[HISS] Sn6SiO8 [No. 216], at a pressure of 5 GPa: V/N = 16.8 Å³/atom [measured: Sn6SiO8 (P63mc) at ambient pressure: volume 18.77 Å³/atom (diffraction)]
[SCAN] BiSr2LiO [No. 123]: formation enthalpy = -1.71 eV atom⁻¹
[DFT-HSE06] Pt3ZrSi2 [No. 191]: C33 = 381.4 GPa, C44 = 34.67 GPa, Poisson's ratio (Hill) = 0.410, polycrystalline longitudinal sound velocity = 4.562 km/s, polycrystalline shear wave velocity = 1.778 km/s, θD from the mean sound velocity = 238.1 K
[DFT-r2SCAN] RbHBrI [No. 6], using the CsHBrI cell parameters: frequency of the lowest Γ-point optical mode (negative values denote imaginary frequencies) = 20.27 cm-1, relative permittivity εr (electronic contribution, averaged over directions) = 2.513, mean long-wavelength refractive index = 1.585